Computed values

With r2SCAN+U, we obtain for the lithium cobalt gallium fluoride LiCoGaF6 (P4_2nm) a calculated band gap E_g of 4.1 eV.
With r2SCAN+rVV10, we obtain for Ag2Te (silver telluride) (P42_12) an Ag-site V_zz of -12.0 ×10²¹ V/m², a (V_xx − V_yy)/V_zz at the Ag site of 0.43, a Te-site V_zz of 9.13 ×10²¹ V/m² and a (V_xx − V_yy)/V_zz at the Te site of 0.00.
With r2SCAN+rVV10, we obtain for the cesium strontium calcium chloride Cs3Sr2CaCl9 (P-3m1) an absolute value of the nuclear quadrupole coupling constant of calcium of 0.088 MHz and a highest pure quadrupole resonance frequency of calcium of 0.019 MHz.
With r2SCAN+rVV10 shifted to the HSE06 gap, we obtain for Ba3SiS5 (Pnma) a RI at 589 nm (along a) of 2.29, a refractive index along the b axis at 589 nm of 2.30 and a n_c(589 nm) of 2.27.
Calculations on the erbium iron boride ErFe2B2 (I4/mmm) with r²SCAN yield an elastic modulus c11 of 288 GPa, an elastic modulus c12 of 218 GPa, an elastic modulus c13 of 101 GPa, an elastic modulus c33 of 203 GPa, an elastic modulus c44 of 142 GPa and an elastic modulus c66 of 196 GPa.
With r²SCAN, we obtain for intermetallic Ti4TaRh3 (P4/mmm) a Ti 3d electron count per atom (filled states) of 2.8, a band center ε_3d − E_F of occupied Ti states of -2.39 eV, a Ta 5d electron count per atom (filled states) of 4.1, a band center ε_5d − E_F of occupied Ta states of -1.84 eV, a Rh 4d electron count per atom (filled states) of 8.3 and a band center ε_4d − E_F of occupied Rh states of -3.58 eV.
With r²SCAN, we obtain for K4ZnF6 (R-3c) an electron DOS effective mass of 0.55 m₀, a conduction band effective density of states N_c at 300 K of 1e+19 cm^-3, an energy distance from the lowest conduction band to the next of 2.02 eV, an effective mass of holes of 19 m₀, a m*_DOS,h of 21 m₀ and a N_V (300 K) of 2.3e+21 cm^-3.
With r2SCAN+U, we obtain for the silver copper nickel fluoride AgCuNi2F8 (Cmmm) a μ_0M_s of 0.16 T.
With HSE, we obtain for the barium lanthanum gallium oxide Ba5La3Ga4O16 (P1) a calculated bandgap E_g for a single spin orientation of 5.65 eV.
With r2SCAN+U+rVV10, we obtain for Cs4CuSb2Br12 (C2/m) a V/N of 34 Å³ per atom.
With HSE, we obtain for (NH4)2MoF6 (P-3m1) a maximum absolute local magnetic moment on Mo (atomic-sphere integration) of 1.11 μB.
Calculations on C14H18Ag2Br4N2 (P2_1/c) with r2SCAN+rVV10 yield a B/G of 3.37, a speed of sound (longitudinal) of 2.65 km/s, a sound velocity v_T (shear mode) of 1.22 km/s, a mean sound velocity v_m of 1.38 km/s, a Debye temperature T_D of 179 K and a minimum lattice contribution to the thermal conductivity of 0.54 W/m·K.
With r²SCAN, we obtain for intermetallic RuRhGa2 (Fm-3m) a Re(ε) at 633 nm of 4.7 and an Im(ε) at 633 nm of 12.
Calculations on vacancy-ordered double perovskite rubidium hexabromoplatinate with r2SCAN+rVV10 yield a ⟨q_Bader⟩(Rb) of 0.86 e, a ⟨q_Bader⟩(Pt) of 0.66 e and a ⟨q_Bader⟩(Br) of -0.40 e.
Calculations on the bismuth molybdenum oxide Bi2MoO6 (Pbca) with r²SCAN yield a Bi 6s electron count per atom (filled states) of 1.8, a Bi 6s-band center vs. VBM (occupied states) of -7.94 eV, a Bi 6p electron count per atom (filled states) of 1.3, a Bi 6p-band center vs. VBM (occupied states) of -3.32 eV, a Mo 4d electron count per atom (filled states) of 3.3 and a Mo 4d-band center vs. VBM (occupied states) of -4.36 eV.
Calculations on CsAlVF6 (Imma) with r2SCAN+U yield a local magnetic moment on V of 2.27 μB.
Calculations on the neodymium cobalt boride Nd5Co21B4 (P6/mmm) with r²SCAN yield an absorption cross section per particle volume (C_abs/V) for a small sphere immersed in water, 400 to 700 nm of 15 μm²/μm³ and an absorption cross section per particle volume (C_abs/V) for a small sphere immersed in water, 700 to 1350 nm of 4.3 μm²/μm³.
With r2SCAN+rVV10, we obtain for wurtzite indium phosphide (P6_3mc) an electron DOS effective mass of 0.087 m₀, a conduction band effective density of states N_c at 300 K of 6.4e+17 cm^-3, an energy distance from the lowest conduction band to the next of 0.35 eV, an effective mass of holes of 0.70 m₀, a m*_DOS,h of 1.1 m₀ and a N_V (300 K) of 2.9e+19 cm^-3. Experiment gives InP (P63mc) a hole mass of 0.25 m_e (nanostructure, in the basal plane, magneto-photoluminescence up to 29 T).
Calculations on Co8MnS8 (Fm-3m) with r²SCAN yield a N(E_F) of 0.49 per eV per atom.
With r²SCAN, we obtain for CaTiWO6 (P-31c) a Ti 3d electron count per atom (filled states) of 1.9, a Ti 3d-band center vs. VBM (occupied states) of -2.90 eV, a W 5d electron count per atom (filled states) of 3.0, a W 5d-band center vs. VBM (occupied states) of -4.08 eV, an O 2p electron count per atom (filled states) of 4.9 and an O 2p-band center vs. VBM (occupied states) of -1.98 eV.
With r²SCAN, we obtain for Sb2O(SO4)(TeO3) (P-1) an elastic modulus c11 of 58.2 GPa, an elastic modulus c12 of 30.6 GPa, an elastic modulus c13 of 28.2 GPa, an elastic modulus c22 of 44.6 GPa, an elastic modulus c23 of 29.5 GPa and an elastic modulus c33 of 88.9 GPa.
Calculations on Ba2ZnGa3 (Cm) with r²SCAN yield a reflectivity (450 nm) of 57 %, a reflectivity (550 nm) of 54 %, a reflectivity (633 nm) of 54 % and a reflectivity (650 nm) of 54 %.
With r²SCAN, we obtain for Zr5Si3Bi (P63/mcm) an orbital-resolved DOS at E_F for Zr 4d (eV⁻¹ per Zr atom) of 0.54, an orbital-resolved DOS at E_F for Si 3p (eV⁻¹ per Si atom) of 0.11, an orbital-resolved DOS at E_F for Bi 6s (eV⁻¹ per Bi atom) of 0.012 and an orbital-resolved DOS at E_F for Bi 6p (eV⁻¹ per Bi atom) of 0.19.
With r²SCAN, we obtain for Co2Ni3Ir (C2/m) an absolute local spin moment on Co including SOC of 2.02 μB, an absolute local spin moment on Ni including SOC of 0.83 μB, an absolute local spin moment on Ir including SOC of 0.70 μB and a net spin magnetic moment including spin–orbit interaction of 6.79 μB per formula unit.
With r²SCAN, we obtain for intermetallic TaNi9Sn2 (P4/mmm) a Sn 5p electron count per atom (filled states) of 3.0 and a band center ε_5p − E_F of occupied Sn states of -4.80 eV.
With r2SCAN+rVV10, we obtain for CsUSeS (R3m) a μ_0M_s of 0.28 T and a spin polarization P at the Fermi energy of 100 %.
Calculations on TlScGeBr6 (P312) with r2SCAN+rVV10 yield a V/N of 33 Å³ per atom.
Calculations on intermetallic TiFeAl (Pnma) with r²SCAN yield a local magnetic moment on Ti of -0.71 μB, a local magnetic moment on Fe of 2.06 μB and a local magnetic moment on Al of -0.04 μB.
With r²SCAN, we obtain for CaPt2As2 (P4/nmm) a ⟨q_Bader⟩(Ca) of 1.47 e, a ⟨q_Bader⟩(Pt) of -0.73 e and a ⟨q_Bader⟩(As) of -0.01 e.
With r²SCAN, we obtain for intermetallic Li2Au (Pnma) an interband contribution to ε_2 at 3 eV of 5.5 and an interband contribution to ε_2 at 5 eV of 3.9.
Calculations on the barium iridium germanide BaIrGe (P2_13) with r²SCAN yield a ⟨q_Bader⟩(Ba) of 1.27 e, a ⟨q_Bader⟩(Ir) of -1.25 e and a ⟨q_Bader⟩(Ge) of -0.02 e.
Calculations on intermetallic Cu2AgAu2 (P4/mbm) with r²SCAN yield an average atomic basin volume of copper from Bader analysis of 11.2 Å3, an average atomic basin volume of silver from Bader analysis of 17.1 Å3 and an average atomic basin volume of gold from Bader analysis of 19.2 Å3.